Computed values

Compound & Space group & Method & Elastic constant C$_{33}$ [GPa] & Elastic constant C$_{44}$ [GPa] & Elastic constant C$_{66}$ [GPa] & experimental value \\
\hline
ilmenite (FeTiO$_{3}$) & - & r2SCAN+rVV10 & 268 & 61.4 & 90.0 & - \\
skutterudite CoSb$_{3}$ & - & PBE0 & 211 & 61.5 & 61.5 & - \\
wurtzite CuH & - & r2SCAN0 & 161 & 41.3 & 38.7 & - \\
BaMgF$_{4}$ & Cmc2$_{1}$ & r2SCANh & 103 & 25.7 & 33.4 & - \\
spinel Sn$_{3}$N$_{4}$ & - & GGA-PBEsol & 264 & 130 & 130 & - \\
CuAs$_{2}$O$_{4}$ & P4$_{2}$/mbc & MS2 & 153 & 12.6 & 19.3 & - \\
zircon-type ZrSiO$_{4}$ & - & BLYP & 425 & 97.3 & 48.0 & C33 = 500.4 GPa (zircon, 293 K, resonant ultrasound spectroscopy), C44 = 113.6 GPa (zircon, single crystal, set iii of three), C66 = 49 GPa (single crystal, 295 K, adiabatic) \\
spinel ZnFe$_{2}$O$_{4}$ & Fd-3m & r2SCAN+rVV10 & 252 & 89.7 & 89.7 & C44 = 75.9 GPa (single crystal, 0 K, ultrasound velocity) \\
zinc-blende CdSe & F-43m & vdW-DF-cx & 60.8 & 20.3 & 20.3 & - \\
Y-124 (Ba$_{2}$YCu$_{4}$O$_{8}$) & - & GGA-PBEsol & 191 & 16.7 & 55.9 & - \\
B1 LiH & - & r2SCAN+D3 & 94.1 & 54.3 & 54.3 & C44 = 42.4 GPa (single crystal, ultrasonic sound velocity) \\
rock-salt RbF & - & r2SCAN+D3 & 70.1 & 8.9 & 8.9 & C44 = 9.1 GPa (rock salt, single crystal) \\
chalcopyrite ZnGeAs$_{2}$ & - & B3LYP & 98.0 & 53.0 & 51.5 & - \\
bcc Fe & Im-3m & RPBE & 248 & 84.0 & 84.0 & C44 = 117.83 GPa (α, single crystal, 300 K, adiabatic) \\
Zr$_{2}$SnC MAX phase & - & GGA-PBEsol & 244 & 98.1 & 87.6 & - \\
β-K$_{2}$SO$_{4}$ & - & r2SCAN+D3 & 67.0 & 16.4 & 22.5 & - \\